Calculated properties

Formula, Symmetry, System, lab value, Theory, Remark, Result
monoclinic Mg3GeO4, "C2/m, no. 12", -, -, PBE+U, doubtful, mh* (harmonic average over directions) 1.899 m₀
rhombohedral Sc2BiTiO6, "R3, no. 146", -, -, CHGNet 0.3.0 (machine-learned potential), -, stiffness matrix element C44 36.57 GPa; Hill-averaged Poisson ratio 0.374; longitudinal acoustic velocity (polycrystalline average) 5.433 km/s; S-wave velocity of the polycrystalline material 2.438 km/s; Debye temperature from elastic wave velocities 350.9 K
CoCl2, -, "2D sheet, uniaxial strain of +1.5% parallel to the shortest primitive vector, no Poisson relaxation", -, r2SCAN, -, ionisation energy 7.0 eV
orthorhombic ZnHg2Te3, "Imm2, no. 44", "+1.5% biaxial strain in (010), no Poisson relaxation", -, LDA, -, lowest ω_opt(Γ) (< 0 if imaginary) 26.52 cm-1
Nb4MnC2S4, P2/m, +1% uniaxial strain along [100], -, MACE-MPA-0 (machine-learned potential), -, volume per atom 15 A^3/atom
demicheleite-(I) (BiSI), -, -, volume = 29.62 Å³/atom (diffraction), PBEsol+D3, -, volume per atom 28 A^3/atom
orthorhombic Pd3Mg, "Cmmm, no. 65", uniaxial strain ∥ [001]: -1.2%, -, PBE, doubtful, energy relative to the unstrained structure 0.538 meV per atom
monoclinic ordered W0.5Mo0.5O3, "P2_1/m, no. 11", uniaxial strain ∥ [001]: -1.5%, -, PBE, -, lattice constant a 6.734 angstrom; lattice constant b 5.352 angstrom; unit-cell edge length c 6.604 angstrom; crystal density 5.436 g/cm^3; mean NN distance 1.822 angstrom; shortest bond length from O to its first coordination sphere 1.727 angstrom
tetragonal Hf2PbBaO6, "P4/mmm, no. 123", (001) in-plane biaxial strain of +1.6%, -, SevenNet-0 (machine-learned potential), -, volume per atom 15 A^3/atom
MoSeTe, -, "sheet, +2.4% biaxial strain in its plane", -, MACE-MPA-0 (machine-learned potential), without LO-TO splitting, top zone-centre optical mode 292 cm-1
tetragonal Pt2Fe, "I4/mmm, no. 139", fixed FeNi2 cell, -, PBEsol, -, mean NN distance 2.392 angstrom; Pt-site bond length averaged over the 12 nearest neighbours 2.494 angstrom
cubic Au2S, "Pn-3m, no. 224", 3 GPa, -, PBEsol, -, lowest ω_opt(Γ) (< 0 if imaginary) 11.05 cm-1
NiAs-type MgS, -, -, -, PET-OMAD-S (machine-learned potential), -, relative energy vs. the P63mc polymorph -47.58 meV per atom
PtSnZr2S8, -, 2D sheet, -, HSE06, -, computed band gap Eg 1.7 eV
tetragonal ordered HgSe0.8Te0.2, "I-4m2, no. 119", -, -, PET-OMAD-S (machine-learned potential), -, lowest ω_opt(Γ) (< 0 if imaginary) 11.45 cm-1
orthorhombic TiWSi2, "Pmc2_1, no. 26", -, -, PBEsol, -, formation enthalpy -0.4 eV per atom
orthorhombic ReMoS2Te2, "Imm2, no. 44", (001) in-plane biaxial strain of +1.2%, -, r2SCAN, -, distance from Re to its farthest first-shell neighbor 2.351 angstrom; strain perpendicular to the (001) plane -1.344 %
orthorhombic InZnY, "Imma, no. 74", -, -, PBEsol, -, volume per atom 21 A^3/atom
AgCo7O8, R-3m, -, -, PW91, -, highest spin magnetic moment among all atomic sites 2.387 μ_B
SrFeSO2, P4/mmm, -, -, PET-OMat-S (machine-learned potential), without LO-TO splitting, top zone-centre optical mode 370 cm-1
monoclinic ordered Mg0.25Cd0.5Zn0.25Te, "Cm, no. 8", uniaxial strain ∥ [001]: -0.5%, -, LDA, -, electron band mass 0.08 m₀
tetragonal TaSiC2, "P-4m2, no. 115", -, -, PET-OMat-S (machine-learned potential), -, formation enthalpy 0.2 eV per atom
rhombohedral ordered Ga0.8Al0.2P, "R3m, no. 160", (0001) in-plane biaxial strain of -1.5%, -, PET-OMat-S (machine-learned potential), -, energy relative to the unstrained structure 5.349 meV per atom; avg. in-plane stress (+ = tension) -2.805 GPa
C40 TaSi2, P6422, +1.5% uniaxial strain along [1-100], unstrained TaSi2 (P6422): volume = 14.47 Å³/atom (diffraction), PET-OMAD-S (machine-learned potential), -, volume per atom 14 A^3/atom